Computed values

- monoclinic K2As4S7 (C2/c, no. 15): r2SCAN density 2.978 g/cm³, mean distance to the nearest neighbour 2.386 Å, lattice constant a 9.804 Å, lattice constant b 7.782 Å, lattice constant c 17.62 Å, β of the conventional cell 92.11 °
- rhombohedral LiAsBr4 (R-3m, no. 166): PBE+D3(BJ) density 4.630 g/cm³, mean distance to the nearest neighbour 2.722 Å, lattice constant a 3.915 Å, lattice constant c 32.54 Å, mean distance from the As site to its 6 nearest neighbours 2.748 Å
- Ga5P3As2 (R3m): PET-OMAD-S (machine-learned potential) energy of formation -0.4 eV per atom
- WC-type TaN, +1.6% uniaxial strain along [1-100]: revPBE volume 11 Å³ per atom [experimental value: unstrained TaN (P-6m2): volume = 10.78 Å³/atom (diffraction)]
- SnHg2Zn2S5 (Imm2): r2SCAN mean electron mass 0.39 electron masses
- rhombohedral Ti2Al3 (R-3m, no. 166): PBEsol density of states within about 0.2 eV of the Fermi level 1.025 states/eV per atom, Drude plasma energy (mean over directions) 4.616 eV, Drude plasma energy (in the basal plane) 5.173 eV, Drude plasma energy (along c) 3.225 eV, resistivity times mean free path, ρλ (mean over directions) 8.746 10⁻¹⁶ Ω m², resistivity times mean free path, ρλ (in the basal plane) 7.278 10⁻¹⁶ Ω m²
- tetragonal SrFeCO2 (P4/mmm, no. 123), spins alternating (110) planes: MS2 calculated band gap 0.0 eV
- willemite-II Si3N4 (I-43d, no. 220): PBEsol (remark: without LO-TO splitting) top optical phonon 921 cm⁻¹ [experimental value: Si3N4 (P63/m): highest zone-centre phonon = 1047 cm⁻¹ (Raman)]
- Cu4In3AlO8 (P2/m), at 2 GPa: r2SCAN (remark: doubtful) hole mass (harmonic mean over directions) 3.191 m_e
- rhombohedral Cu3Zn2 (R-3m, no. 166), +3% biaxial strain in the (0001) plane: PBE energy relative to the unstrained cell 10.87 meV/atom, mean in-plane stress, positive in tension 4.350 GPa
- TaNbSe5 (Cmcm): r2SCAN density of states within about 0.4 eV of the Fermi level 0.479 states/eV per atom
- cubic Co3Pt (Pm-3m, no. 221): r2SCAN (remark: without LO-TO splitting) top optical phonon 223 cm⁻¹
- Gd2Au6Zn3 (R-3c): PBE+U largest spin moment on one atom 6.950 μB
- MnNiO2 (C2/m): PBE largest spin moment on one atom 4.161 μB
- Nb3W3Al2 (Pmm2): r2SCAN density of states within about 0.2 eV of the Fermi level 0.850 states/eV per atom
- CoPtPdMn (Pmmm): MACE-MPA-0 (machine-learned potential) volume 14 Å³ per atom
- rhombohedral ordered Ge0.2Sn0.8 (R-3m, no. 166), +1.2% uniaxial strain along [010]: PBEsol volume 33 Å³ per atom
- orthorhombic CoAuSi2 (Pmn21, no. 31): PW91 (remark: doubtful: it includes the strain energy of another functional's geometry) energy of formation -0.1 eV per atom
- triclinic LiCrMn3O8 (P-1, no. 2): PET-OMat-S (machine-learned potential) volume 12 Å³ per atom
- orthorhombic ordered Ga0.5Al0.5N (Pmn21, no. 31): PW91 calculated band gap 2.8 eV
- cubic SrHfO3: r2SCAN calculated smallest direct gap 4.668 eV [experimental value: SrHfO3 (Pnma): band gap = 6.1 eV (film, spectroscopic ellipsometry)]
- tetragonal ordered SrHf0.5Zr0.5O3 (I4/m, no. 87), +1.6% biaxial strain in the (001) plane, other dimensions held: r2SCAN energy relative to the unstrained cell 7.554 meV/atom, mean in-plane stress, positive in tension 5.293 GPa
- orthorhombic NiFe (Pmmn, no. 59), -2% biaxial strain in the (001) plane: PBEsol net moment 1.5 μB per atom [experimental value: unstrained Fe0.5Ni0.5 (alloy, Fm-3m): saturation moment per atom = 1.56 μB (single crystal, 300 K, disordered, volume magnetization)]
- Zr3TaC4 (R-3m): PBE density of states within about 0.2 eV of the Fermi level 0.246 states/eV per atom